compound  symmetry  case  functional  remark  result  observed
AlB2-type holmium diboride  -  (0001) plane strained biaxially by +1%  PBE  -  volume 12.0 Å^3/atom  unstrained HoB2 (P6/mmm): volume 11.85 Å³/atom (diffraction)
trigonal tungsten sulfoselenide  #164  [1-100] axis strained uniaxially by +1.2%  GFN1-xTB (tight binding)  -  direction-averaged hole mass m$_h$ (harmonic mean) 0.933 m_0; strain energy 1.474 meV atom⁻¹; uniaxial stress (+ tensile, − compressive) 2.169 GPa  -
hexagonal Ca2 Fe6 O12 Sr1  #174  -  PBE+U  -  calculated k-mesh bandgap (can be wider than the actual bandgap, values under 0.1 eV given as 0) 2.10 eV  -
tetragonal Cd1 P4 S1 Ti4  #139  external pressure of 8 GPa  MACE-MPA-0 (machine-learned potential)  -  volume 17.3 Å^3/atom  -
MnP-type NiSi  Pnma  -0.5% uniaxial strain along [010]  PBE  -  maximum first-shell Ni–neighbour separation r$_{max}$ 2.698 Å; average strain perpendicular to the loading direction 0.213 %  -
rhombohedral C1 Hf1 N3 Zr3  #160  -  r2SCAN  -  D(E) averaged from about 0.2 eV below to about 0.2 eV above E$_F$ 0.299 states/eV per atom  -
trigonal Hf2 S2 Se1 Te1  #156  -  optB88-vdW  -  enthalpy of formation -1.51 eV/atom  -
trigonal Cd3 Se2 Te1  #156  -  LDA  -  calculated E$_{gap}$ 0.00 eV  -
InAlPSb  Pmm2  -3% uniaxial strain along [001]  PBEsol  -  wavenumber of the lowest-lying optical phonon at the Brillouin zone centre (negative if imaginary) 60.33 1/cm  -
B2 CoFe  #221  -  r2SCAN+rVV10  -  D(E) averaged from about 0.2 eV below to about 0.2 eV above E$_F$ 0.338 states/eV per atom; mean Fermi velocity ⟨v$_F$⟩ 6.787 10⁵ m/s; spin polarization near E$_F$ -21.23 %; max. atomic spin moment m$_s$ 3.041 μ_B  ordered moment 2.8 μB (for Fe, ordered alloy, approximate, neutron diffraction and magnetization)
trigonal Cd1 Cu2 O4 Sn1  #162  -  LDA  doubtful: it includes the strain energy of another functional's geometry  enthalpy of formation -1.15 eV/atom  -
trigonal Mg6 S5 Se1  #156  (10-10) plane strained biaxially by -2%  SevenNet-0 (machine-learned potential)  -  volume 23.2 Å^3/atom  -
rhombohedral Hg1 Pb1 S2  #166  -  revPBE  -  calculated E$_{gap}$ 0.16 eV  -
monoclinic ordered Ge$_{0.5}$Si$_{0.5}$O$_2$  #9  -  PBE  -  volume 19.0 Å^3/atom  -
hexagonal manganese diboride  #191  -  rSCAN  -  magnetic moment 0.00 μ_B/atom  saturation moment per atom 0.19 μB (per Mn atom, corrected for Mn3B4 impurity)
MgZnO2  P3m1  +0.5% biaxial strain in the (0001) plane  PBE  -  strain component in the direction normal to (0001) -0.535 %  -